When hydrogen in an interstitial position in ZrAsP in #12 is calculated with r2SCAN meta-GGA, the binding energy of an extra hydrogen atom to the host lattice is -0.34 eV, the volume change on inserting one H atom is 3.5 Å3 and the difference in total cell magnetic moment (with minus without one interstitial H atom) is 0.00 μ_B.

We ran r2SCAN meta-GGA on interstitial H in B2 CoAl in Pm-3m and found that its binding energy of an extra hydrogen atom to the host lattice is -0.81 eV, its volume change on inserting one H atom is 3.9 Å3 and its difference in total cell magnetic moment (with minus without one interstitial H atom) is 0.23 μ_B.

When In3AlS6 in #141 is calculated with HSE06 hybrid DFT, the theoretical E_g^SOC is 2.33 eV, the theoretical density is 4.15 g cm⁻³ and the E_compound − E_competing phases is 35 meV atom⁻¹.

When ZnAl2SiP4 in #121 is calculated with DD-r²SCANH with spin-orbit coupling, the DD-r2SCANH minimum direct gap minus fundamental gap is 0.00 eV.

We ran GGA-PBEsol on the (111) face of Be2Co4Al2O11 in #15 (non-spin-polarized) and found that its surface energy is 1.82 J/m².

When interstitial H in Y3Co8Ge in P63/mmc is calculated with r2SCAN meta-GGA, the binding energy of an extra hydrogen atom to the host lattice is 0.34 eV, the volume change on inserting one H atom is 6.1 Å3, the difference in total cell magnetic moment (with minus without one interstitial H atom) is 0.82 μ_B and the total moment difference M_tot(host) − M_tot(host + one H atom) is -0.82 μ_B.

We ran r2SCAN meta-GGA on Cs4MgAl3Si4 in #111 and found that its heat of formation is -0.10 eV per atom.

We ran r²SCAN+rVV10 on Al5As3Se3 in #26 and found that its K_0 is 53 GPa.

When Rb4NaTiWO3F9 in #6 is calculated with r2SCAN meta-GGA, the theoretical E_g is 3.76 eV.

When CaZnWO5 in #14 is calculated with r2SCAN meta-GGA, the theoretical density is 4.99 g cm⁻³ and the atomization energy per atom is 5.61 eV per atom.

We ran r2SCAN meta-GGA on Ba3H in #182 and found that its site magnetic moment (max.) is 0.07 μ_B, its saturation magnetic polarisation J_s is 0.06 T and its magnitude of the spin polarisation P at the Fermi energy is 22 %.

We ran revTPSS on Mg4Rh7As6 in #229 and found that its V/N is 15.4 Å3/atom. Measurements on it find a volume of 15.43 Å³/atom (diffraction).

When the (112) face of Ba5Ge3 in #130 is calculated with r2SCAN meta-GGA, the work function Φ is 1.87 eV.

When ScZr23N32 in #6 is calculated with r2SCAN meta-GGA, the V/N is 12.4 Å3/atom.

When BaLuCuS3 in #63 is calculated with HSE06 hybrid DFT, the theoretical lowest direct bandgap is 2.32 eV and the theoretical E_g^SOC is 2.06 eV.

We ran r2SCAN meta-GGA on NiGa2 in #25 and found that its heat of formation is -0.34 eV per atom.

We ran r2SCAN meta-GGA on Li17In21O40 in #1 and found that its theoretical E_g is 2.27 eV.

We ran r2SCAN meta-GGA on Fe5Ga3C in #193 and found that its shear modulus is 81 GPa and its modulus of elasticity is 203 GPa.

We ran the RPA on parting layers (on PBEsol's orbitals, with r²SCAN+rVV10's spacing and relaxation) on CaC2S2O6F6 in R-3 and found that its ACFDT-RPA exfoliation energy E_exf is 4.3 meV/Å^2.

We ran r²SCAN+rVV10 on the (013) face of Pr4O3I4 in #25 (remark: may be polar) and found that its surface energy is 0.44 J/m².

When K2TlIn9Ga6O24 in C2/m is calculated with r2SCAN meta-GGA, the net magnetization is 0.00 μB/atom.

We ran r2SCAN meta-GGA on ZnWN2 in #194 and found that its V/N is 9.8 Å3/atom.

We ran r2SCAN meta-GGA on the (201) surface of NbO(PO4) in Pna21 and found that its surface energy is 1.20 J/m².

When K2Sc12Ge3P2S10 in C2/m is calculated with r2SCAN meta-GGA, the theoretical density is 3.25 g cm⁻³, the atomization energy per atom is 5.19 eV per atom and the density of states at the Fermi level is 0.109 per eV per atom.

We ran r²SCAN+rVV10 on Sc4GeTe3 in Cmmm and found that its K_0 is 71 GPa.

We ran r2SCAN meta-GGA on Sc3Hf2TiC4 in #12 and found that its K_0 is 124 GPa.

When Pd5Tl3 in #51 is calculated with r2SCAN meta-GGA, the shear modulus is 31 GPa and the modulus of elasticity is 85 GPa.

We ran r²SCAN+rVV10 on the (101) surface of Ac2OsN3 in Immm and found that its work function Φ is 1.97 eV.

We ran r²SCAN+rVV10 on the (100) face of LaPr2AlN4 in #46 and found that its surface energy is 1.12 J/m².

When Ti2Mo2MnAlSi2 in #87 is calculated with r2SCAN meta-GGA, the heat of formation is -0.49 eV per atom.

We ran r²SCAN+rVV10 on InAl2As3 in #31 and found that its shear modulus is 38 GPa and its modulus of elasticity is 97 GPa.

We ran optB86b-vdW on TeF6 in #148 and found that its theoretical E_g is 4.43 eV.